First-principles data

titanium monoboride [Pnma]; CHGNet 0.3.0 (machine-learned potential); volume 10.7 Å³ per atom; vs experiment: volume 10.67 Å³/atom (diffraction)
Ge1 Si5 [Cmc21]; r²SCAN; lattice constant a 3.853 Å; lattice constant b 10.78 Å; lattice constant c 12.73 Å
Al5 As1 Ga1 P1 Sb4 [Pm]; PET-OMat-S (machine-learned potential); volume 27.3 Å³ per atom
ordered InSe0.625S0.375 [Cm]; PET-OMAD-S+D3(BJ) (machine-learned potential); lowest optical phonon at the zone centre (negative if imaginary) 32.60 cm⁻¹
(11-20) ordered Ga0.5Al0.5Sb0.25As0.75 surface [R3m], 10.4-Å-thick slab; r²SCAN; ionization energy 5.14 eV
WMo3N4 [P-6m2], neutral N interstitial, 32-atom cell, from the pure elements; PET-MAD-S 1.6 (machine-learned potential); formation energy 2.04 eV
ordered Hf0.5Zr0.5STe0.5Se0.5, nanosheet; PET-MAD-S 1.6 (machine-learned potential); energy of mixing from HfZrS2Se2 and HfZrS2Te2 as such sheets -0.460 meV/atom
Sn2SiGeO8 [Immm]; GGA-PBEsol (remark: doubtful: it includes the strain energy of another functional's geometry); energy of mixing from SnGeO4 and SnSiO4 in the Cmmm structure 3.316 meV/atom
C2 Nb1 Si1 Ta2 [I4mm], substitutional Hf impurity at the Nb site (Hf_Nb), 1 out of 5; BLYP (remark: doubtful: it includes the strain energy of another functional's geometry); substitution energy -0.32 eV
In2AlAs2Sb [P3m1], (11-20) surface, 8.6 Å film; GGA-PBEsol; ionization energy 4.95 eV
Ce1 Na2 Se4 Y1 [C2/m]; SevenNet-0+D3(BJ) (machine-learned potential); formation energy -1.70 eV per atom
S-phase MgCuAl2, neutral Al-site vacancy (V_Al), supercell size: 32 atoms, reference: pure elements; r²SCAN; formation energy 1.76 eV
(11-20) wurtzite silver(I) bromide surface [P63mc], 17.4-Å-thick slab; LDA; surface energy 0.09 J/m²
rock-salt HfN [Fm-3m], neutral Hf vacancy, 54-atom cell; optB88-vdW (remark: doubtful); density of states within about 0.4 eV of the Fermi level 0.245 states/eV per atom
ordered Hf0.5Zr0.5O2 [Pc]; GGA-PBE (remark: doubtful: it includes the strain energy of another functional's geometry); formation energy -3.49 eV per atom
Al3 As2 P1 [I-4m2], neutral P-site vacancy (V_P), simulation box of 30 atoms; r²SCAN; mean outward shift of the defect site's first shell of neighbours -0.156 Å; largest shift of a host atom 0.179 Å
zinc-blende SiGe [F-43m], (110) surface, 6.0 Å film, hydrogen-capped; PW91; ionization energy 4.76 eV
rocksalt tantalum monocarbide; PET-OMat-S (machine-learned potential); shear modulus (Hill average) 178.6 GPa; Young's modulus (Hill average) 452.4 GPa; elastic constant C11 667.0 GPa; elastic constant C12 151.3 GPa; elastic constant C44 139.2 GPa; vs experiment: shear modulus 216 GPa (room-temperature experiment of Brown et al. 1966), Young's modulus 560 GPa, C11 595 GPa (B1, single crystal, ultrasonics), C12 150 GPa (B1, single crystal, neutron data), C44 153 GPa (B1, single crystal, ultrasonics)
SnPbSi4Ge6 [C222]; GFN1-xTB (tight binding); shear modulus (Hill average) 29.72 GPa; Young's modulus (Hill average) 77.97 GPa; highest zone-centre vibration of the computed cell 320.7 cm⁻¹
Fe3 Ni2 [C2/m]; LDA; density of states within about 0.2 eV of the Fermi level 1.002 states/eV per atom; spin polarisation near the Fermi level -62.62 %; largest spin moment on one atom 2.645 μB; vs experiment: Fe0.6Ni0.4 (alloy, Fm-3m): ordered moment 2.44 μB (polycrystal, for Fe, 298 K, disordered, neutron scattering)
CsRbO6Cl2 [R3m]; GGA-PBE; volume 21.0 Å³ per atom
Al1 C6 Hf4 Nb1 [C2]; optB88-vdW (remark: doubtful: it includes the strain energy of another functional's geometry); energy of mixing from Hf5NbC6 and Al5NbC6 in the C2/m structure 52.94 meV/atom
(010) Co1 Ge1 Ni1 Si1 surface [Pmc21], 5.9-Å-thick slab; r²SCAN; density of states within about 0.2 eV of the Fermi level 0.479 states/eV per atom
(001) zinc antimonate surface [P42/mnm], 18.7-Å-thick slab; HSE06@PBE; calculated band gap 2.45 eV; vs experiment: ZnSb2O6 (P42/mnm): optical gap 3.38 eV (the weak onset of a forbidden direct transition, at an unstated temperature, from a Tauc plot, on a single crystal)